Calculated properties

Ni4GaGe3 (Pmc21)
functional: DFT-r2SCAN
Ni 3d projected DOS at the Fermi level (states/eV per Ni atom): 0.47
Ga 4s projected DOS at the Fermi level (states/eV per Ga atom): 0.041
Ga 4p projected DOS at the Fermi level (states/eV per Ga atom): 0.23
Ge 4s projected DOS at the Fermi level (states/eV per Ge atom): 0.045
Ge 4p projected DOS at the Fermi level (states/eV per Ge atom): 0.26

intermetallic HfTiZn4 (F-43m)
functional: DFT-r2SCAN
D(E_F) with spin-orbit interaction: 0.39 per eV per atom
SOC-corrected cohesive energy: 3.06 eV per atom

Sr3Th2UN6 (C2/m)
functional: DFT-r2SCAN
D(E_F) with spin-orbit interaction: 0.30 per eV per atom

Ag1 Cl1 I1 (C2/m)
functional: r²SCAN+rVV10
formation energy: -0.39 eV per atom

intermetallic Sc2MgPt9 (P4/mmm)
functional: DFT-r2SCAN
C_abs/V of a small sphere in water (400–700 nm): 8.4 μm²/μm³
C_abs/V of a small sphere in water (700–1350 nm): 5.3 μm²/μm³

intermetallic CuGa2Al (P21/m)
functional: DFT-r2SCAN
R(450 nm): 77 %
R(550 nm): 75 %
R(633 nm): 74 %
R(650 nm): 73 %

N1 S2 Se3 Y6 (C2/m)
functional: DFT-r2SCAN
electronic DOS at the Fermi energy: 0.31 per eV per atom

thallium manganese chromium sulfide (Tl3Mn2CrS6) (C2/m)
functional: DFT-r2SCAN
electronic DOS at the Fermi energy: 0.34 per eV per atom

cesium lithium yttrium bromide (Cs2LiYBr6) (Fm-3m)
functional: r²SCAN+rVV10 shifted to the HSE06 gap
photon energy hν at the 10 per micron onset of direct absorption: 5.64 eV
α_direct at λ = 589 nm: 0.00 per μm
ideal PCE at 0.5 μm absorber thickness (direct transitions only): 0.0 %

lanthanum aluminum germanide (La3Al2Ge4) (C2/m)
functional: DFT-r2SCAN
average Bader volume of La: 24.0 Å^3
average Bader volume of Al: 14.6 Å^3
average Bader volume of Ge: 28.3 Å^3

AlS (R-3m)
functional: r²SCAN+rVV10
B/G ratio: 1.67
longitudinal sound velocity: 5.31 km s⁻¹
transverse speed of sound: 3.06 km s⁻¹
average sound velocity: 3.40 km s⁻¹
Debye temperature θ_D: 362 K
minimal lattice thermal conductivity (k_min): 0.81 W m⁻¹ K⁻¹

Ca2In9Sn (P4/mmm)
functional: DFT-r2SCAN
mean Bader charge on calcium atoms: 1.31 e
mean Bader charge on indium atoms: -0.28 e
mean Bader charge on tin atoms: -0.13 e

AgTiMoO6 (P1)
functional: DFT-r2SCAN
average Bader volume of Ag: 15.3 Å^3
average Bader volume of Ti: 7.0 Å^3
average Bader volume of Mo: 8.7 Å^3
average Bader volume of O: 12.9 Å^3

intermetallic ScRu2Sn (Fm-3m)
functional: DFT-r2SCAN
mean Bader charge on scandium atoms: 1.55 e
mean Bader charge on ruthenium atoms: -0.94 e
mean Bader charge on tin atoms: 0.33 e

potassium terbium chromium oxide (KTbCr2O8) (P212121)
functional: DFT-r2SCAN
stiffness coefficient c44: 24.3 GPa
stiffness coefficient c55: 19.9 GPa
stiffness coefficient c66: 23.5 GPa

P1 S5 Y6 (C2/m)
functional: DFT-r2SCAN
bare Drude plasma energy: 4.97 eV
minimum principal-axis bare plasma energy ħω_p,min: 4.65 eV
energy of the lowest-lying plasmon: 2.59 eV
photon-energy span of the clear window above the plasmon: 0.14 eV
plasmonic figure of merit −ε′/ε″ at 633 nm: 3.6
solar absorptivity of the opaque material: 28 %

intermetallic Ta2MoRh (P4/mmm)
functional: DFT-r2SCAN
bare Drude plasma energy: 5.10 eV
minimum principal-axis bare plasma energy ħω_p,min: 4.99 eV
energy of the lowest-lying plasmon: 15.62 eV
solar absorptivity of the opaque material: 39 %
daylight transmission at 10 nm thickness: 12 %
hyperbolic window width: 0.00 eV

NiPd4 (I4/mmm)
functional: DFT-r2SCAN
real permittivity ε′ at 633 nm: -16
imaginary dielectric function ε_2(633 nm): 18

CuCrO2 (R-3m)
functional: r²SCAN+U
volume per atom: 10.9 Å³/atom
lab value: volume = 10.91 Å³/atom (diffraction)

barium iron nickel arsenide (BaFeNiAs2) (I-4m2)
functional: DFT-r2SCAN
remark: metallic, and in good metals electrons carry most of the heat
B/G ratio: 1.97
longitudinal sound velocity: 4.16 km s⁻¹
transverse speed of sound: 2.29 km s⁻¹
average sound velocity: 2.55 km s⁻¹
Debye temperature θ_D: 277 K
minimal lattice thermal conductivity (k_min): 0.65 W m⁻¹ K⁻¹

intermetallic NbPt12Ga3 (P4/mmm)
functional: DFT-r2SCAN
4p orbital population per Ga atom (occupied states): 2.1
centroid of the occupied Ga 4p PDOS (E_F = 0): -4.98 eV

cesium tungsten hydride (Cs3WH7) (Fmm2)
functional: r²SCAN shifted to the HSE06 gap
n(0): 1.82
high-frequency relative permittivity: 3.33
589 nm refractive index: 1.88
Δn(λ → ∞): 0.013
birefringence (λ = 589 nm): 0.021
photon energy hν at the 1 per micron onset of direct absorption: 2.79 eV

nickel manganese selenide (NiMn2Se5) (Cmcm)
functional: r²SCAN+rVV10
largest sphere-integrated spin magnetic moment: 3.26 μB
energy of the lowest competing magnetic order relative to the lowest altermagnetic order: -83 meV per magnetic atom

Cr1 Mg1 Mn5 O24 P6 (P1)
functional: r²SCAN+U
electric field gradient V_zz at Mg: 1.50 ×10²¹ V/m²
EFG asymmetry parameter η at the Mg site: 0.09
magnitude of the Mg quadrupole coupling constant: 7.21 MHz
maximum magnesium nuclear quadrupole resonance (NQR) frequency: 2.16 MHz
electric field gradient V_zz at Cr: -5.94 ×10²¹ V/m²
EFG asymmetry parameter η at the Cr site: 0.83